Simulation summary

GFN1-xTB (tight binding) predicts that orthorhombic N4Ti3V (Cmmm, no. 65) (remark: without LO-TO splitting) has a top optical phonon of 486 cm⁻¹.

DFT (r2SCAN) predicts that rhombohedral CrN4Ti3 (R-3m, no. 166) has a net moment of 0.3 μB per atom.

SCAN0 predicts that rhombohedral Ba2Br6KNa (R3, no. 146) has a calculated band gap of 6.7 eV.

DFT (r2SCAN) predicts that rhombohedral Co2Ni2PtSi10 (R3m, no. 160) has a density of states within about 0.4 eV of the Fermi level of 0.166 states/eV per atom.

hybrid DFT (HSE06) gives CsNa5As2 (Immm) a volume of 33 Å³ per atom.

hybrid DFT (HSE06) predicts that rhombohedral GaSe2V (R-3m, no. 166) (remark: doubtful: it includes the strain energy of another functional's geometry) has an energy of formation of -0.5 eV per atom.

PET-OMat-S (machine-learned potential) gives Zr4IrPdP2 (Pm) a bulk modulus of 145 GPa.

DFT (LDA) gives Mg2Au2Ga (Immm) an energy of formation of -0.4 eV per atom.

hybrid DFT (HSE06) predicts that monoclinic BaIn2O4 (P21/m, no. 11) ((100) in-plane biaxial strain of -1.6%) has a calculated smallest direct gap of 3.959 eV. In experiments on unstrained BaIn2O4 (monoclinic, P21/c), the band gap is 2.8 eV (powder, diffuse reflectance).

SevenNet-l3i5 (machine-learned potential) predicts that orthorhombic As3Ba2PRu4 (Amm2, no. 38) has an energy of formation of -0.8 eV per atom.

DFT (r2SCAN) gives rhombohedral Ba4O12Ru2TaZr (R-3m, no. 166) a calculated band gap of 0.0 eV.

r2SCAN+SOC predicts that orthorhombic AsB4NP2 (Pmm2, no. 25) has a calculated band gap of 0.5 eV.

hybrid DFT (HSE06) predicts that tetragonal pentaniobium trisilicide (I4/mcm, no. 140) (uniaxial strain ε = -1.5% along [100]) has a density of states within about 0.4 eV of the Fermi level of 0.326 states/eV per atom, an energy relative to the unstrained cell of 4.189 meV/atom and a uniaxial stress, positive in tension of -5.692 GPa.

DFT (r2SCAN) predicts that tetragonal Ag8Ti (I4/mmm, no. 139) has a calculated band gap of 0.0 eV.

PET-OMat-S (machine-learned potential) predicts that orthorhombic Cu2IrMo2Pt3 (Pmm2, no. 25) has a volume of 15 Å³ per atom.

hybrid DFT (HSE06) gives monoclinic Fe6PdPt (Cm, no. 8) a calculated band gap of 0.0 eV.

rVV10 gives triclinic C6H6Cl6FeO9Ru2 (P-1, no. 2) (under 0.5 GPa) a largest spin moment on one atom of 3.405 μB.

HSE12s gives orthorhombic BC3Os2 (Fmm2, no. 42) a density of states within about 0.4 eV of the Fermi level of 0.302 states/eV per atom.

DFT (r2SCAN) predicts that rhombohedral Ga6InN7 (R3m, no. 160) has a mean electron mass of 0.15 electron masses.

PET-OMAD-S+D3(BJ) (machine-learned potential) gives rhombohedral CdLa2O6Pt (R-3, no. 148) (uniaxial strain ε = +1.2% along [1-100]) an energy relative to the unstrained cell of 0.256 meV/atom and a uniaxial stress, positive in tension of 0.865 GPa.

DFT-PBEsol gives orthorhombic CHfN2V3 (Imm2, no. 44) a density of states within about 0.2 eV of the Fermi level of 0.615 states/eV per atom.

r2SCAN-L gives RuAg2Cu3 (P3m1) (+2.4% biaxial strain in the (0001) plane) (remark: doubtful) a net moment of 0.2 μB per atom.

PET-OMat-S (machine-learned potential) gives orthorhombic lutetium sesquisulfide (Pnma, no. 62) (ε = +2% along [001], all other strain components zero) an energy relative to the unstrained cell of 2.604 meV/atom and a uniaxial stress, positive in tension of 1.994 GPa.

optB88-vdW gives V3Co (Pm-3n) (+2% biaxial strain in the (110) plane) a density of states within about 0.2 eV of the Fermi level of 0.866 states/eV per atom.